At the WC level, hexagonal CoPd (P-6m2) shows a density of states within about 0.4 eV of the Fermi level of 1.098 states/eV per atom, a spin polarisation near the Fermi level of -59.73 % and a largest spin moment on one atom of 2.018 μB. Measurements on CoPd (phase not stated) find an ordered moment of 2 μB (for Co, neutron diffraction).
At the PBEsol+DMFT level, a neutral Cr-site vacancy (V_Cr) in cubic CrCu7 (Fm-3m) (32-site supercell) shows a largest lasting moment of a d shell in the paramagnet of 4.122 μB and a largest instantaneous moment of a d shell of 4.232 μB.
At the r2SCAN level, tetragonal ordered CdSe0.6Te0.4 (I-4m2) shows a calculated widest gap near the Fermi level of 0.966 eV and a calculated gap between filled and empty levels of 0.966 eV. In the lab, CdSe0.6Te0.4 (hexagonal, P63mc) shows a band gap of 1.55 eV (film, optical absorption).
At the PET-OMat-S (machine-learned potential) level, an Al-for-Zn substitution (Al_Zn) in orthorhombic LaPt4Zn (Cmmm) (1 of 6 replaced) shows a substitution energy of -1.12 eV.
At the PBEsol+D3(BJ) level, an ultrathin sheet of SiTe2 shows an electron affinity of 3.69 eV.
According to PET-OMat-S (machine-learned potential), tetragonal BaNiAuP (P4/nmm) has a shear modulus (Hill average) of 24.76 GPa, a Young's modulus (Hill average) of 65.66 GPa, an elastic constant C11 of 117.7 GPa, an elastic constant C12 of 36.27 GPa, an elastic constant C13 of 43.11 GPa and an elastic constant C33 of 88.66 GPa.
According to mBEEF, a neutral Se antisite on the Te site (Se_Te) (next to 3 Ge) in rhombohedral Sn2Ge3Se2Te3 (R3m) (supercell size: 40 atoms, reference: pure elements) (remark: doubtful: it includes the strain energy of another functional's geometry) has a formation energy of -0.08 eV.
According to HSE06, the (110) surface of RbBaHgBi (F-43m) (5.9 Å film) has a calculated smallest direct gap of 1.311 eV.
According to PBEsol, CaAg3Ga3 (P21/m) (remark: without LO-TO splitting) has a highest zone-center phonon of 213 cm⁻¹.
At the r2SCAN level, rhombohedral Ga5PAs3Sb (R3m) shows a volume of 23.4 Å³ per atom.
According to HSE06+D3(BJ), an O-for-F substitution (O_F) (site 6 of 6) in triclinic ZnAs2F12 (P-1) (1 of 36 replaced) (remark: doubtful) has a calculated widest gap near the Fermi level of 3.892 eV.
At the r²SCAN+D3(BJ) level, a vanadium-for-Hf substitution in monoclinic HfSe3 (P21/m) (1 of 8 replaced) shows a density of states within about 0.4 eV of the Fermi level of 0.176 states/eV per atom, a net spin moment of the cell of 0.000 μB and a largest spin moment on one atom of 0.001 μB.
At the r2SCAN level, a Ca-for-Pd substitution (Ca_Pd) in cubic PdSe2 (1 of 16 replaced) shows a substitution energy of -2.72 eV.
At the PBEsol+DMFT level, a Mn-for-Co substitution (Mn_Co) in double perovskite Sr2CoTeO6 (1 of 4 replaced) shows a largest lasting moment of a d shell in the paramagnet of 4.761 μB and a largest instantaneous moment of a d shell of 4.785 μB.
At the r2SCAN level, a (010)-oriented monoclinic In2Ga2P3As surface (Cm) (d_slab = 6.0 Å) shows a surface energy of 0.68 J/m².
According to r2SCAN, Cu substituting for Mn in ScMnPd6 (P4/mmm) (1 in 4) has a lattice constant a of 3.935 Å, a lattice constant c of 7.892 Å, a mean distance from the doped site to its 12 nearest neighbours of 2.754 Å and a change in volume per atom of -0.508 %.
According to r2SCAN, a neutral H interstitial defect (H_i) in tetragonal RuPt2 (I4/mmm) (supercell size: 27 atoms, chemical potential limit: Ru-rich) has a formation energy of 0.88 eV.
At the r²SCAN-L level, tetragonal Sc2PN (P4/mmm) shows a density of states within about 0.4 eV of the Fermi level of 0.083 states/eV per atom and an energy of mixing from ScN and ScP in the Fm-3m structure of 411.1 meV/atom.
At the PBEsol level, a Zr-for-Ti substitution (Zr_Ti) (5-fold site) in tetragonal Ti2Ge (P4/nmm) (1 of 16 replaced) shows a substitution energy of -0.31 eV.
At the HSE06 level, Se substituting for F in Pb2SO4F2 (C2/c) (1 in 8) shows a calculated widest gap near the Fermi level of 2.890 eV, a calculated gap between filled and empty levels of 1.461 eV and a net spin moment of the cell of 1 μB.
At the r2SCAN level, a neutral S-site vacancy (V_S) (site 7 of 10) in trigonal TiSn3NbS10 (P3m1) (45-site supercell) shows a density of states within about 0.4 eV of the Fermi level of 0.191 states/eV per atom.
At the PBEsol level, an ultrathin sheet of ordered GeSe0.5Te0.5 (with +0.75% equibiaxial strain applied in the sheet plane) (remark: doubtful) shows an ionization energy of 4.29 eV.
According to r2SCAN, a (110)-oriented cubic ordered RuGe0.5Si0.5 surface (Fm-3m) (d_slab = 8.4 Å) has a mean distance to the nearest neighbour of 2.505 Å, a distance between the film's outermost nuclei of 6.694 Å and a shortest distance between two atoms of 2.451 Å.
At the SevenNet-0 (machine-learned potential) level, the (100) surface of BaAg2BSe4 (I-42m) (17.0 Å film) shows a surface energy of 0.22 J/m².
According to r2SCAN, a (10-11)-oriented trigonal Li2ZrF6 surface (P-31m) (d_slab = 12.6 Å) has an ionization energy of 10.22 eV.
According to rev-vdW-DF2, Au substituting for In in In (I4/mmm) (1 in 32) has a density of states within about 0.4 eV of the Fermi level of 0.429 states/eV per atom.
According to OFR2, a neutral H interstitial defect (H_i) in cubic CaYIr4 (F-43m) (supercell size: 24 atoms, reference: pure elements) (remark: doubtful: it includes the strain energy of another functional's geometry) has a formation energy of 0.20 eV.
According to mBJ, orthorhombic CaAu2SiS4 (I222) has an onset of strong absorption (10 per μm) of 3.477 eV, a reflectance at 589 nm of 18.10 %, a refractive index at 589 nm of 2.481, an extinction coefficient at 589 nm of 0.000, a refractive index at 193 nm of 2.254 and an extinction coefficient at 193 nm of 1.372.
According to HSE06, a (001)-oriented orthorhombic HfRhAs surface (Pnma) (d_slab = 11.3 Å) has a calculated band gap of 0.00 eV.
At the TASK level, a Ge-for-B substitution (Ge_B) in rhombohedral SrB2PtO6 (R-3) (7.14% Ge doping) shows a net spin moment of the cell of 0.999 μB and a largest spin moment on one atom of 0.204 μB.
According to PET-MAD-S 1.6 (machine-learned potential), a neutral Sc-site vacancy (V_Sc) in cubic ScHfMo4 (F-43m) (supercell size: 24 atoms, reference: pure elements) has a formation energy of 4.11 eV.
At the AM05 level, an O-for-N substitution (O_N) (6-fold site) in orthorhombic Ca3NbN3 (Cmcm) (1 of 12 replaced) (remark: doubtful) shows a net spin moment of the cell of 0.011 μB and a largest spin moment on one atom of 0.001 μB.